Q: What does r2SCAN give for ZrRhPdPt (space group Pmmm) (remark: without LO-TO splitting)?
A: The highest Γ-point phonon frequency is 203 cm⁻¹.

Q: What does r²SCAN+D3(BJ) give for Bi$_4$As$_2$S$_3$ (space group P-3m1) (remark: without LO-TO splitting)?
A: The highest Γ-point phonon frequency is 247 cm⁻¹.

Task: estimate the PBEsol result for Tb2B (space group R-3m) (remark: without LO-TO splitting).
Answer: highest Γ-point phonon frequency 365 cm⁻¹

Task: estimate the PBEsol result for Ta$_2$CdC (tantalum cadmium carbide) (space group P6$_3$/mmc) (remark: without LO-TO splitting).
Answer: highest Γ-point phonon frequency 705 cm⁻¹

Task: estimate the PET-OMAD-S (machine-learned potential) result for AgGaSe2 (space group P42/m) (remark: without LO-TO splitting).
Answer: highest Γ-point phonon frequency 275 cm⁻¹
In experiments on AgGaSe2 (I-42d), the highest zone-centre phonon is 254.8 cm⁻¹ (Raman scattering).

Q: What does PBEsol give for Cd$_3$SeTe$_2$ (space group P6$_3$mc) (remark: without LO-TO splitting)?
A: The highest Γ-point phonon frequency is 189 cm⁻¹.

Task: estimate the SevenNet-l3i5 (machine-learned potential) result for Ta$_6$C$_5$ (tantalum carbide) (space group C2/m) (-1% isotropic strain within the (001) plane) (remark: without LO-TO splitting).
Answer: highest Γ-point phonon frequency 643 cm⁻¹

Q: What does SevenNet-l3i5 (machine-learned potential) give for WTiSi$_3$C$_5$ (space group P3m1) (remark: without LO-TO splitting)?
A: The highest Γ-point phonon frequency is 816 cm⁻¹.